Simulation summary

(100) AuCu surface in I41/amd, film thickness 11.3 Å; r2SCAN+D3(BJ)-ATM; specific surface energy: 1.55 J m-2
TaTi2Si3 in P2/m, (100) surface, 11.2 Å film; GGA-PBEsol; work function φ: 3.56 eV
Mg3PtGa3Ge2 in P-62m, (10-10) surface, 11.7 Å film; r²SCAN; work function φ: 3.80 eV
Pt2Cu3Al4 in P2/m, point defect Zn(Cu) (next to 5 Al, 2 Cu and 3 Pt), 1/12 substitution; HSE; N(E) within ~0.4 eV of E_F: 0.281 states/eV per atom
Ti4PdPt3 in Fmm2; EAM (force field); shear sound speed (polycrystalline): 1.783 km s⁻¹; Debye temperature Θ_D from the average sound velocity: 236.9 K
LiNi2P2 in I4/mmm; optB86b-vdW; N(E) within ~0.4 eV of E_F: 0.511 states/eV per atom
HfFePtAl in F-43m; GGA-PBEsol; E_f: -0.70 eV atom⁻¹
β-SeO2 in Pmc21, Fe substituting for Se (site 2 of 2), 1 in 8; r2SCAN+rVV10; M_tot per cell: 4 Bohr magnetons; maximum atom-resolved spin moment: 2.935 Bohr magnetons
2H-CuAlO2 in P63/mmc; AM05; computed maximum bandgap in the neighbourhood of the Fermi energy: 1.988 eV; computed electronic gap between occupied and empty levels: 1.988 eV
Ba4Zn2PNAs2 in Pm; PET-OMAD-S (machine-learned potential); E_f: -0.81 eV atom⁻¹
Mg2SiO4 in Cmc21, point defect Ir(Mg) (4-fold site), 1/12 substitution; r²SCAN (remark: doubtful); substitutional energy: 7.44 eV
ZnAl2Se3Te in P1; HSE; lattice parameter a: 5.707 Å; unit cell dimension b: 5.742 Å; c: 6.785 Å
Mg2GeO4 in Pbam; MACE-MPA-0+D3(BJ) (machine-learned potential) (remark: without LO-TO splitting); top zone-centre optical mode: 688 cm⁻¹; vs expt.: Mg2GeO4 (Fd-3m): highest zone-centre phonon = 777 cm⁻¹ (powder, Raman)
B2S2O9 in C2; PET-MAD-S 1.6+D3(BJ) (machine-learned potential); average volume per atom: 10.5 A^3/atom
InSbF6 in C2/m, point defect Ti(In), 1/4 substitution; SevenNet-l3i5 (machine-learned potential) (remark: doubtful: it relaxed to a cell whose proportions differ from the given one's by over 8%); substitutional energy: -4.06 eV
Nb3VCu8 in C2/m; PET-OMat-S (machine-learned potential); shear sound speed (polycrystalline): 2.117 km s⁻¹; Debye temperature Θ_D from the average sound velocity: 298.3 K